{"formula": "tetragonal RbCsH₂Cl₄(100) surface", "sg": "I422", "case": "14.3 Å thick", "xc": "HISS+SOC", "computed smallest direct gap [eV]": 6.941}
{"formula": "monoclinic HgRbBr₃(001) surface", "sg": "C2/m", "case": "10.2 Å thick", "xc": "DFT-HSE06", "computed smallest direct gap [eV]": 3.717}
{"formula": "trigonal Al₅ScN₆(10-10) surface", "sg": "P31m", "case": "4.8 Å thick", "xc": "HLE16", "computed smallest direct gap [eV]": 3.237}
{"formula": "monoclinic WO₂F₂", "sg": "Cc", "case": "2D form, number of layers: 2", "xc": "r2SCAN+rVV10", "computed smallest direct gap [eV]": 3.463}
{"formula": "trigonal Zn₂MgSSe₂", "sg": "P3m1", "xc": "DFT-HSE06", "computed smallest direct gap [eV]": 2.584}
{"formula": "trigonal Rb₃HCl₂", "sg": "P-3m1", "xc": "DFT-HSE06", "computed smallest direct gap [eV]": 4.807}
{"formula": "orthorhombic Pb₄Se₃Te(100) surface", "sg": "Imm2", "case": "6.2 Å thick", "xc": "HISS+SOC", "computed smallest direct gap [eV]": 1.256}
{"formula": "HgGaSbTe", "sg": "R3m", "case": "(11-20) surface, 11.1 Å film", "xc": "DFT-HSE06", "computed smallest direct gap [eV]": 1.229}
{"formula": "orthorhombic Ag₂Se(100) surface", "sg": "Pnma", "case": "10.5 Å thick", "xc": "HISS", "remark": "doubtful: the cells may differ in a second way, such as a distortion that only some of them made, so their differences needn't come from the stated change", "computed smallest direct gap [eV]": 1.476, "experiment": "bulk Ag2Se (P212121): band gap 0.2 eV (polycrystal)"}
{"formula": "tetragonal ZnBeS₂(110) surface", "sg": "I-42d", "case": "5.4 Å thick", "xc": "DFT-PBEsol", "computed smallest direct gap [eV]": 2.481}
{"formula": "hexagonal ZnSnSeTe", "sg": "P6₃mc", "case": "2D form, 1-layer", "xc": "sX-LDA", "computed smallest direct gap [eV]": 2.214}
{"formula": "MgCdZn2O4", "sg": "I-4m2", "case": "(100) surface, 8.8 Å film", "xc": "DFT-HSE06", "computed smallest direct gap [eV]": 2.570}
{"formula": "tetragonal Al₂SrTe₄", "sg": "I422", "xc": "DFT-PBEsol", "computed smallest direct gap [eV]": 1.511}
{"formula": "alpha-Li₂O(311) surface", "case": "18.0 Å thick", "xc": "HISS", "computed smallest direct gap [eV]": 4.829}
{"formula": "tetragonal Rb₂Cs₂OAt₂(100) surface", "sg": "I4/mmm", "case": "11.3 Å thick", "xc": "DFT (LDA)", "computed smallest direct gap [eV]": 0.796}
{"formula": "RbAlO2", "sg": "I-42d", "case": "(110) surface, 15.8 Å film", "xc": "HSE12s", "computed smallest direct gap [eV]": 4.581}
{"formula": "monoclinic NbBiBa₂O₆", "sg": "C2/m", "xc": "HISS", "computed smallest direct gap [eV]": 3.668, "experiment": "NbBiBa2O6 (double perovskite, R-3): smallest direct gap 3.24 eV (film, UV-vis transmission and reflection)"}
{"formula": "monoclinic SnGeBi₄Te₈", "sg": "P2/m", "xc": "DFT-HSE06", "computed smallest direct gap [eV]": 0.943, "hole mass (harmonic mean over directions) [m_e]": 0.322}
{"formula": "Sb6Se2Te7", "sg": "Cm", "case": "sheet, 2 layers", "xc": "rVV10", "computed smallest direct gap [eV]": 0.399}
{"formula": "rhombohedral Ba₂PI(11-20) surface", "sg": "R-3m", "case": "11.7 Å thick", "xc": "DFT-HSE06", "computed smallest direct gap [eV]": 1.698}
{"formula": "Sc2TiO5", "sg": "Cmcm", "case": "(001) surface, 20.0 Å film", "xc": "DFT (LDA)", "computed smallest direct gap [eV]": 3.332}
{"formula": "tetragonal Al₂Ga₃N₂P₃(100) surface", "sg": "I-4m2", "case": "3.6 Å thick", "xc": "DFT-HSE06", "remark": "doubtful: the cells may differ in a second way, such as a distortion that only some of them made, so their differences needn't come from the stated change", "computed smallest direct gap [eV]": 1.993}
{"formula": "NaLuSe2", "sg": "R-3m", "case": "(11-20) surface, 6.0 Å film", "xc": "DFT-HSE06", "computed smallest direct gap [eV]": 2.313}
{"formula": "rhombohedral Ga₃InAsSb₃(11-20) surface", "sg": "R3m", "case": "6.5 Å thick", "xc": "HISS", "computed smallest direct gap [eV]": 1.118}